Computed values

Formula, Space group, measured, Theory, Result
tungsten (W), -, a = 3.2 Å, BEEF-vdW, a-axis length 3.185 Å
orthorhombic perovskite strontium hafnate, "Pnma, No. 62", -, RPBE, volume per atom 14 A^3/atom
MgAgAs-type ErPdSb, -, -, revPBE, formation energy -1.1 eV atom⁻¹
NGO (NdGaO3), "Pnma, No. 62", -, PBEsol, formation energy -2.7 eV atom⁻¹
Gd4GaSbS9, "Aea2, No. 41", "volume 22.16 Å³/atom (293 K, diffraction)", revPBE+D3, volume per atom 21 A^3/atom
rock-salt LaN, Fm-3m, volume 18.62 Å³/atom (diffraction), PBEsol, volume per atom 18 A^3/atom
europium(II) oxide (EuO), "Fm-3m, No. 225", "a = 5.144 Å (rock salt, 300 K)", optB88-vdW, a-axis length 5.040 Å
orthorhombic gadolinium orthoferrite, -, -, PBE+U, ε(0) 32